DFT results

| Formula | Space group | System | Functional | Remark | Result | experimental value |
|---|---|---|---|---|---|---|
| Y4Au3Zn | P4/mmm | - | hybrid DFT (HSE06) | - | formation energy -0.78 eV per atom | - |
| D1a Ni4W | - | +2.4% [110] uniaxial strain | r²SCAN+rVV10 | - | calculated band gap 0.00 eV | - |
| NbRh5V4 | No. 123 | - | MACE-MPA-0 (machine-learned potential) | - | bulk modulus 218 GPa | - |
| C3H9ClPb | P21/m | - | HSE06+D3 | doubtful: two programs disagree under rVV10 | lattice constant a 6.005 Å; lattice constant b 8.047 Å; lattice constant c 6.963 Å | - |
| L10 CoPt | P4/mmm | spins parallel | SOGGA | - | density of states within about 0.4 eV of the Fermi level 1.172 states/eV per atom; spin polarisation near the Fermi level -52.02 %; largest spin moment on one atom 1.812 μB | CoPt (P4/mmm): ordered moment = 1.7 μB (for Co, on a powder) |
| Be2Mg3Se4Te | No. 44 | - | DFT (PBEsol) | - | volume 23.0 Å³ per atom | - |
| AuPd2W | No. 166 | - | DFT (PBEsol) | without LO-TO splitting | highest zone-center phonon frequency 206 cm⁻¹ | - |
| Co3NiPd2Pt2 | No. 119 | (100) plane strained biaxially by -0.75% | hybrid DFT (HSE06) | - | calculated band gap 0.00 eV | - |
| In11Ti5 | No. 99 | - | DFT (r2SCAN) | - | volume 20.5 Å³ per atom | - |
| Hf4O4S3Te | No. 107 | I4mm ordered phase, 43% dissimilar pairs | SevenNet-0+D3(BJ) (machine-learned potential) | - | energy relative to the I4mm order with 57% unlike pairs 0.000 meV/atom | - |
| K2NiF4-type calcium orthogermanate | No. 139 | (100) plane strained biaxially by +1.5% | WC | - | calculated band gap 3.07 eV | - |
| Fe3Pd5 | No. 123 | -0.8% [100] uniaxial strain | DFT (PBEsol) | - | volume 13.5 Å³ per atom | - |
| C2SiSnTi4 | No. 187 | - | hybrid DFT (HSE06) | - | volume 13.6 Å³ per atom | - |
| Al8Co2Ni2RuW3 | No. 69 | - | DFT (r2SCAN) | - | volume 13.1 Å³ per atom | - |
| TlZr5 | No. 189 | - | r²SCAN-L | - | density of states within about 0.2 eV of the Fermi level 0.846 states/eV per atom | - |
| MoNb6Rh | No. 47 | - | optB88-vdW | doubtful: the k-mesh, or the interpolation on it, may be too coarse | density of states within about 0.2 eV of the Fermi level 0.656 states/eV per atom | - |